Mn-Rh-Cu compound MnRh2Cu2 in P4/mmm, No. 123 by PBE => highest spin magnetic moment among all atomic sites 3.300 μB
LiSrEuPb3 in Fmmm by PBE+U => highest spin magnetic moment among all atomic sites 6.760 μB
V2SSe2 in P-3m1, No. 164, at 1 GPa by LDA => highest spin magnetic moment among all atomic sites 1.355 μB
wolframite-type WFeO4, +2% uniaxial strain along [001] by PBEsol => highest spin magnetic moment among all atomic sites 3.549 μB, strain energy 2.786 meV per atom, uniaxial stress (tension positive) 4.144 GPa [lab value: WFeO4 (P2/c): ordered moment = 4.75 μB (for Fe, at 30 K, by neutron diffraction, on a powder)]
manganese iron lead oxide (Mn2Fe2PbO8) in P21/c, No. 14 by r2SCAN => highest spin magnetic moment among all atomic sites 4.000 μB
Co3O4 in Fd-3m, at 1.5 GPa by PBE => highest spin magnetic moment among all atomic sites 2.279 μB [lab value: Co3O4 (Fd-3m) at ambient pressure: ordered moment = 3.25 μB (for Co, 4.2 K, Co2+ site)]
WVN2Se2 in P4/mmm, No. 123, +3% biaxial strain in the (001) plane by r2SCAN+rVV10 => highest spin magnetic moment among all atomic sites 1.501 μB
magnesium iron chromium oxide (Mg3FeCr8O16) in Cm, No. 8 by r2SCAN => highest spin magnetic moment among all atomic sites 3.590 μB